First-principles data

PaPtSn intermetallic [F-43m] by r2SCAN → formation energy -0.86 eV per atom
BaPb2IF5 [P4/nmm] by r²SCAN+rVV10 → shear modulus 19 GPa, Young's modulus 49 GPa
boron trioxide [C2] by r²SCAN+rVV10 → volume 9.8 Å³ per atom [lab value: B2O3 (P3121): volume = 9.05 Å³/atom (diffraction)]
Lu3Ni2 intermetallic [C2/m] by r2SCAN → volume 20.6 Å³ per atom
yttrium manganese iodide YMnI [P-3m1] by r²SCAN+rVV10 → volume 28.3 Å³ per atom
Li3CuO3 [P42/mnm] by r2SCAN → electronic permittivity by r2SCAN 4.51
strontium palladium zirconium selenide SrPdZrSe3 [Cmcm] by optB86b-vdW → volume 22.5 Å³ per atom
Cs2RbCl3 [P-3m1] by r²SCAN+rVV10 → density 3.23 g/cm³, energy above competing phases 30 meV/atom, cohesive energy 3.34 eV/atom
V5Re2B8 [Immm] by PBE → net magnetic moment 0.00 μB per atom
tetragonal lanthanum oxyfluoride by r²SCAN0 → volume 16.0 Å³ per atom [lab value: volume = 16.32 Å³/atom (diffraction)]
LiAuCl2 [R-3m] by r²SCAN+rVV10 → density 5.54 g/cm³, energy above competing phases 39 meV/atom, cohesive energy 3.21 eV/atom
B2H5Cl [P2_1] by r²SCAN+D4 → volume 12.7 Å³ per atom